Simulation summary

orthorhombic Li2Si2O5 in #41 | DFT (r2SCAN) | mean atomic volume: 11.0 Å³ per atom [experiment: Li2Si2O5 (Ccc2): volume 11.23 Å³/atom (293 K, diffraction)]
DyRhTe in F-43m | DFT (r2SCAN) | mean atomic volume: 22.8 Å³ per atom
TaSeBr in P-1, no spin | DFT (r2SCAN) | mean atomic volume: 25.4 Å³ per atom
hexagonal CrB3S6 in #176 | DFT (r2SCAN) | mean atomic volume: 19.7 Å³ per atom
orthorhombic SiBr2F2 in #42 | hybrid DFT (HSE06) | mean atomic volume: 35.7 Å³ per atom
triclinic Y4Th3O12 in #1 | DFT (r2SCAN) | mean atomic volume: 15.2 Å³ per atom
tetragonal Cs2MoCl4 in #123 | r2SCAN+U+rVV10 | mean atomic volume: 37.4 Å³ per atom
tetragonal NpCoB4 in #139 | DFT (r2SCAN) | mean atomic volume: 10.0 Å³ per atom
trigonal Li2SiF6 in #162 | r2SCAN0 | mean atomic volume: 8.8 Å³ per atom
tetragonal Fe2BeSi2 in #123 | r2SCAN+rVV10 | mean atomic volume: 11.1 Å³ per atom
monoclinic ZrI2 in #12 | r2SCAN+D3 | mean atomic volume: 31.9 Å³ per atom [experiment: ZrI2 (P21/m): volume 31.61 Å³/atom (diffraction)]
orthorhombic Cs3AuPb4 in #59 | DFT (r2SCAN) | mean atomic volume: 45.7 Å³ per atom
Hf3Zr3Al4 in Cmmm | DFT (r2SCAN) | mean atomic volume: 20.0 Å³ per atom
orthorhombic Sc2NiPdP2 in #31 | DFT (r2SCAN) | mean atomic volume: 14.8 Å³ per atom
Ac2BiO3Br3 in C2/m | DFT (r2SCAN) | mean atomic volume: 23.1 Å³ per atom
trigonal Zr2N2Se in #164 | DFT (r2SCAN) | mean atomic volume: 15.3 Å³ per atom
cubic Mg2CoH7 in #225 | DFT (PBE) | mean atomic volume: 6.7 Å³ per atom
hexagonal HfNiAl in #189 | DFT (r2SCAN) | mean atomic volume: 15.4 Å³ per atom
hexagonal perovskite RbMgH3 | DFT (r2SCAN) | mean atomic volume: 14.3 Å³ per atom
triclinic CaRhF7 in #2 | DFT (r2SCAN) | mean atomic volume: 13.6 Å³ per atom
orthorhombic KH4IF4 in #38 | DFT (r2SCAN) | mean atomic volume: 17.5 Å³ per atom
trigonal Ba2As in #164 | r2SCAN+rVV10 | mean atomic volume: 52.7 Å³ per atom [experiment: Ba2As (I4/mmm): volume 38.07 Å³/atom (diffraction)]
monoclinic GeP | r2SCAN+rVV10 | mean atomic volume: 21.4 Å³ per atom [experiment: volume 20.75 Å³/atom (90 K, diffraction)]
K2V2Br5F in Pmn21 | DFT (r2SCAN) | mean atomic volume: 28.0 Å³ per atom
monoclinic LuScCl3 in #12 | HSEsol | mean atomic volume: 27.2 Å³ per atom
CsTlTe2 in I-4m2 | r2SCAN+rVV10 | mean atomic volume: 40.7 Å³ per atom
rhombohedral Ca2Pb6Sn11O30 in #148 | r2SCAN+rVV10 | mean atomic volume: 15.8 Å³ per atom
tetragonal AgIn5Po8 in #111 | r2SCAN+rVV10 | mean atomic volume: 37.5 Å³ per atom
cubic VIr3 in #221 | DFT (PBE) | mean atomic volume: 14.1 Å³ per atom [experiment: volume 13.83 Å³/atom (diffraction)]
orthorhombic Cs2MnS2 in #72 | DFT (r2SCAN) | mean atomic volume: 32.9 Å³ per atom [experiment: volume 33.54 Å³/atom (diffraction)]
tetragonal Rb2HgF4 in #139 | hybrid DFT (HSE06) | mean atomic volume: 21.1 Å³ per atom
monoclinic ordered Cs0.75K1.25O in #8, without spin polarization | DFT (r2SCAN) | mean atomic volume: 26.2 Å³ per atom